Simulation summary

Crystal & Symmetry & lab value & Functional & Remark & Mean atomic volume [A^3/atom] \\
\hline
Au2V & Cmcm, no. 63 & volume = 15.93 Å³/atom (diffraction) & r²SCAN+D4 & - & 16.5 \\
Ba3InS4Cl & I4/mcm & volume = 27.93 Å³/atom (296 K, diffraction) & rev-vdW-DF2 & - & 27.8 \\
Ba3O15Sr2Ti5 & C2/m, no. 12 & - & SCAN & - & 12.3 \\
Ge3Ti5 & P6_3/mcm, no. 193 & volume = 16.06 Å³/atom (diffraction) & rVV10 & - & 16.4 \\
cubic Heusler GaMnNi2 & - & - & r²SCAN+D3 & - & 11.8 \\
Bi2CaMg2 & P-3m1, no. 164 & volume = 29.57 Å³/atom (173 K, diffraction) & r²SCANh & - & 30.0 \\
AgTe & Pnma, no. 62 & volume = 25.74 Å³/atom (diffraction) & r²SCAN0 & - & 26.8 \\
MnO3Si clinopyroxene & - & volume = 11.39 Å³/atom (diffraction) & BEEF-vdW & - & 12.2 \\
wurtzite CdS & P63mc & volume = 25.12 Å³/atom (diffraction) & vdW-DF2 & - & 27.9 \\
Tl2Hg3Te4 & C2/c & volume = 31.42 Å³/atom (293 K, diffraction) & r²SCAN+D3 & - & 32.5 \\
Ag4O7V2 & Pbca, no. 61 & - & PBE0 & it relaxed far from the starting structure & 15.8 \\
half-Heusler MnPtSn & - & volume = 20.47 Å³/atom (diffraction) & MACE-MPA-0 (a learned potential that was trained on PBE), at its own relaxed structure and not DFT's & - & 20.5 \\
monoclinic Ga2S3 & - & volume = 21.34 Å³/atom (294 K, diffraction) & RPBE & - & 24.2 \\
K2CrO4 & Pnma & volume = 16.84 Å³/atom (diffraction) & HSE06+D3 & - & 16.0 \\
O6RbTe2Y & Pnma, no. 62 & volume = 17.90 Å³/atom (298 K, diffraction) & PBE & - & 19.6 \\
H3NaO6Se2 & P2_1/c, no. 14 & - & r²SCAN0 & - & 11.9 \\